Task: estimate the PBE result for tetragonal BaTiO3 (P4mm).
Answer: cell volume per atom 13.4 A^3/atom
In the lab, it shows a volume of 12.81 Å³/atom (298 K, diffraction).

Task: estimate the PBE+D3 result for monoclinic In7N2P5 (Cm) (remark: doubtful: it includes the strain energy of another functional's geometry).
Answer: formation enthalpy -0.08 eV atom⁻¹

Task: estimate the HSE06@PBE result for a (1 1 0) slab of orthorhombic tridymite (silicon(IV) oxide) (C2221) (film 4.4 angstroms in thickness).
Answer: ionization energy 9.74 eV
In experiments on SiO2 (amorphous), the ionisation energy is 9.4 eV.

Task: estimate the r²SCAN+rVV10 result for trigonal MoSSe (P3m1).
Answer: theoretical lowest direct bandgap 1.078 eV

Q: What does optB88-vdW give for tetragonal Ba2BiNbO6 (I4/m)?
A: The cell volume per atom is 16.2 A^3/atom.

Q: What does PW91 give for a slab cut parallel to the (0001) plane of Mg3Sn (~13 Å thick)?
A: The work function Φ is 3.62 eV.

Task: estimate the rSCAN result for a substitutional Pb impurity at the Sn site (Pb_{Sn}) in trigonal Si2GeSn (P3m1) (sublattice concentration 1/9) (remark: doubtful: it includes the strain energy of another functional's geometry).
Answer: substitutional energy 0.74 eV

Q: What does RPBE give for a slab cut parallel to the (001) plane of iron monoboride (ca. 7 Å thick, outermost boron exchanged for gallium)?
A: The work function Φ is 4.05 eV.